DFT-PBE gives VNbO4 (Cmmm) (-2% biaxial strain in the (100) plane) a lattice constant a of 6.670 Å, a cell length b of 6.596 Å, a unit cell dimension c of 2.942 Å, a ρ of 5.333 g/cm^3, a nearest-neighbor distance averaged over all atoms of 1.968 Å and a shortest V–neighbor distance in the first coordination shell of 1.951 Å.
DFT-r2SCAN gives Th2N2BrCl (P21/m) (+1.5% biaxial strain in the (001) plane) a lattice constant a of 7.466 Å, a cell length b of 4.156 Å, a unit cell dimension c of 8.122 Å, a ρ of 8.005 g/cm^3, a nearest-neighbor distance averaged over all atoms of 2.644 Å and a shortest Br–neighbor distance in the first coordination shell of 3.323 Å.
PBE+U predicts that K3CuFeO4 (Cmcm, No. 63) has a lattice constant a of 6.226 Å, a cell length b of 9.257 Å and a unit cell dimension c of 10.99 Å.
Experiment gives Ba2FeMoO6 (Fm-3m) a = 8.07 Å (cubic double perovskite). DFT-PBEsol gives double perovskite barium iron molybdate (Fm-3m, No. 225) a lattice constant a of 8.043 Å, a ρ of 6.669 g/cm^3, a nearest-neighbor distance averaged over all atoms of 2.138 Å, a shortest Ba–neighbor distance in the first coordination shell of 2.844 Å and a longest Ba bond length in the first coordination shell of 2.844 Å.
DFT-PBEsol gives In4PAsSb2 (Cm, No. 8) (+2% (001) biaxial strain) a lattice constant a of 15.00 Å, a cell length b of 4.508 Å, a unit cell dimension c of 7.538 Å, a ρ of 5.371 g/cm^3, a nearest-neighbor distance averaged over all atoms of 2.662 Å and a shortest In–neighbor distance in the first coordination shell of 2.570 Å.
DFT-PBEsol predicts that Sr2LaNbO6 (Pmm2, No. 25) (-3% (001) biaxial strain) has a lattice constant a of 3.873 Å, a cell length b of 7.597 Å, a unit cell dimension c of 5.661 Å, a ρ of 5.015 g/cm^3, a nearest-neighbor distance averaged over all atoms of 2.083 Å and a shortest O–neighbor distance in the first coordination shell of 1.857 Å.
As measured, HBr (Cmc21) has a = 6.12, b = 5.44, c = 5.614 Å (diffraction, on the paper's own axes). r2SCAN+D3(BJ) predicts that hydrogen bromide phase III (Cmc21, No. 36) (remark: doubtful) has a lattice constant a of 6.200 Å and a unit cell dimension c of 5.403 Å.
r2SCAN+D3(BJ) predicts that NbReS2Te2 (Pmn21) has a lattice constant a of 3.359 Å, a cell length b of 6.063 Å, a unit cell dimension c of 13.11 Å, a ρ of 7.445 g/cm^3, a nearest-neighbor distance averaged over all atoms of 2.526 Å and a shortest Nb–neighbor distance in the first coordination shell of 2.414 Å.
DFT-PBEsol predicts that Ga2Al2AsSb3 (R3m) (-1% biaxial strain in the (0001) plane) has a lattice constant a of 4.228 Å, a unit cell dimension c of 42.01 Å, a ρ of 4.854 g/cm^3, a nearest-neighbor distance averaged over all atoms of 2.571 Å, a shortest As–neighbor distance in the first coordination shell of 2.462 Å and a longest As bond length in the first coordination shell of 2.546 Å.
rev-vdW-DF2 gives GeBi3SbTe7 (P3m1, No. 156) (-4.5% (0001) biaxial strain) a lattice constant a of 4.171 Å, a unit cell dimension c of 25.15 Å, a ρ of 7.513 g/cm^3, a nearest-neighbor distance averaged over all atoms of 3.020 Å, a shortest Bi–neighbor distance in the first coordination shell of 3.037 Å and a longest Bi bond length in the first coordination shell of 3.248 Å.
PBE+U predicts that SrLaFeO4 (Cmcm) has a lattice constant a of 5.532 Å, a cell length b of 12.71 Å and a unit cell dimension c of 5.536 Å.
DFT (LDA) predicts that ScIn2GaO6 (R3, No. 146) (-2.4% [11-20] uniaxial strain) has a lattice constant a of 5.299 Å, a unit cell dimension c of 14.19 Å, a ρ of 6.471 g/cm^3, a nearest-neighbor distance averaged over all atoms of 2.003 Å, a shortest In–neighbor distance in the first coordination shell of 2.078 Å and a longest In bond length in the first coordination shell of 2.282 Å.